Simulation summary

CsScSe2 (C2/c); hybrid DFT (HSE06); calculated smallest direct gap: 3.110 eV; hole mass (harmonic mean over directions): 1.409 m_e
C3H6N8O6 (P-1); DD-r2SCANH; calculated smallest direct gap: 5.002 eV
Rn (Im-3m); r2SCAN+D3(BJ); calculated smallest direct gap: 5.544 eV
Ga2Te3 (P61); SCAN+rVV10; calculated smallest direct gap: 0.884 eV
Au4AlGa3O8 (P1); hybrid DFT (HSE06); calculated smallest direct gap: 1.047 eV
Ag2CdSnTe4 (I-42m), +2% strain along [001], no Poisson relaxation; hybrid DFT (HSE06); calculated smallest direct gap: 0.529 eV
oldhamite (CaS); hybrid DFT (HSE06); calculated smallest direct gap: 4.338 eV; vs observed: smallest direct gap = 5.34 eV
Li6UO6 (R-3m), +3% uniaxial deformation along [1-100]; DD-RSH-CAM; calculated smallest direct gap: 6.541 eV
HgMoF6 (P63/mmc); hybrid DFT (HSE06); calculated smallest direct gap: 0.801 eV
Lu2S3 (R-3m); PBE0; calculated smallest direct gap: 4.198 eV; median energy of the optical transitions: 7.646 eV
CuCd2InS4 (Cm); hybrid DFT (HSE06); calculated smallest direct gap: 1.135 eV; median energy of the optical transitions: 6.393 eV
C10H2I2O2S2 (P21/c), under 3 GPa; HSE06+D3(BJ); calculated smallest direct gap: 1.143 eV; hole mass (harmonic mean over directions): 0.954 m_e
HgZn4SeTe4 (Cm); CAM-B3LYP; calculated smallest direct gap: 4.070 eV
PdS2O5 (C2/c), biaxially strained by -1.2% in the (010) plane; GW (G0W0 from PBEsol); calculated smallest direct gap: 2.345 eV
Kr (Im-3m); r2SCAN+D4; calculated smallest direct gap: 8.065 eV; vs observed: Kr (Fm-3m): band gap = 11.6 eV (exciton series limit in absorption and reflection)
Si2HCl5 (P21/c), under 1.5 GPa; HSE06+D3(BJ); calculated smallest direct gap: 5.930 eV; hole mass (harmonic mean over directions): 2.310 m_e